When VGe₂Sb (R3m) is calculated with PBEsol, the formation energy is 0.16 eV/atom.
Experimentally, Pb (Fm-3m) has a bulk modulus of 41.9 GPa (fcc (cF4), 300 K, ultrasonic measurement). We ran PBEsol on fcc elemental lead and found that its bulk modulus is 48 GPa.
We ran GW (G₀W₀@PBE) on ordered Ge₀.₅Si₀.₅O₂ (Cmmm) (at the lattice parameters of SnSiO₄) and found that its calculated band gap is 2.42 eV.
When MgCdZn2S4 (Pm) (+1.5% biaxial strain in the (001) plane) is calculated with PET-MAD-S 1.6 (machine-learned potential), the volume is 22.0 Å³/atom.
We ran PBE+U on ordered PbHf₀.₅Ti₀.₅O₃ (P4mm) and found that its calculated smallest direct gap is 2.873 eV.
When BiPFe₂O₆ (R3m) (treated as non-magnetic) is calculated with PBEsol, the volume is 12.0 Å³/atom.
When AlZr₄Ge (P6̄m2) (at the lattice parameters of Zr₄AlPb) is calculated with PBE, the density of states within about 0.2 eV of the Fermi level is 0.842 states/eV per atom.
We ran PET-OMat-S (machine-learned potential) on In4ScAlN6 (P3m1) (at 5 GPa) and found that its lowest optical phonon at the zone centre (negative if imaginary) is 47.29 cm⁻¹.
We ran AM05 on NbPbO₃ (Pm3̄m) and found that its density of states within about 0.2 eV of the Fermi level is 0.391 states/eV per atom.
When VNb₄N₅ (P6̄m2) (+2% isotropic strain within the (0001) plane) is calculated with LDA, the calculated band gap is 0.00 eV.
When unstrained Sb2SeTe2 (rhombohedral tetradymite-type, R-3m) is measured, the highest zone-centre phonon is 168 cm⁻¹ (300 K, polarised micro-Raman). When tetradymite-type Sb₂SeTe₂ (-1% isotropic strain within the (0001) plane) is calculated with LDA (remark: without LO-TO splitting), the highest zone-center phonon is 184 cm-1.
We ran PBEsol on ordered Ta₀.₅Nb₀.₅C (Imm2) and found that its density of states within about 0.2 eV of the Fermi level is 0.839 states/eV per atom and its mean Fermi velocity is 3.140 10⁵ m/s.
When HgMg₅O₆ (P2/m) is calculated with PBE, the calculated smallest direct gap is 1.541 eV.
When FeCrAs₂ (P3̄m1) (+0.5% isotropic strain within the (0001) plane) is calculated with MACE-MPA-0 (machine-learned potential) (remark: doubtful: it relaxed to a cell whose proportions differ from the given one's by over 8%), the energy relative to the unstrained cell is 0.124 meV/atom and the mean in-plane stress, positive in tension is 0.259 GPa.
We ran PBE on A7 elemental antimony (uniaxial strain ∥ [11̄00]: -1.5%) and found that its energy relative to the unstrained cell is 1.425 meV/atom and its uniaxial stress, positive in tension is -0.910 GPa.
We ran PET-OMat-S (machine-learned potential) on InHgCs₂Br₆ (Fm3̄m) (at p = 1.5 GPa) and found that its volume is 35.2 Å³/atom.
When SrAgAs (P4₂/mmc) is calculated with LDA (remark: doubtful: it includes the strain energy of another functional's geometry), the formation energy is -0.50 eV/atom.
When SnHf₃O₈ (P4̄m2) is calculated with LDA, the calculated smallest direct gap is 2.758 eV.
When ordered MoSe₀.₂₅Te₁.₇₅ (P3m1) is calculated with rev-vdW-DF2, the hole mass (harmonic mean over directions) is 1.604 m_e.
When ordered Sn₀.₁₂₅Si₀.₈₇₅ (P4̄m2) (at the lattice parameters of GeSi₇) is calculated with GFN1-xTB (tight binding) (remark: doubtful: the gap is so narrow that the bands may be crossed or inverted), the calculated smallest direct gap is 0.350 eV.
When orthorhombic barium dibromide is calculated with HSE06@PBE, the calculated smallest direct gap is 5.339 eV.
When BiInCu₆ (Pmm2) is calculated with AM05, the calculated band gap is 0.00 eV.
When ordered Ga₀.₅Al₀.₅N (P3m1) (-1.5% isotropic strain within the (112̄0) plane) is calculated with PBE, the lattice constant a is 3.144 Å, the lattice constant c is 5.065 Å, the density is 4.719 g/cm³, the mean distance to the nearest neighbour is 1.905 Å, the shortest distance from N to its first shell of neighbours is 1.891 Å and the longest distance from N to its first shell of neighbours is 1.965 Å.
We ran r²SCAN on Ni₆FeMn (Cmmm) and found that its volume is 11.0 Å³/atom.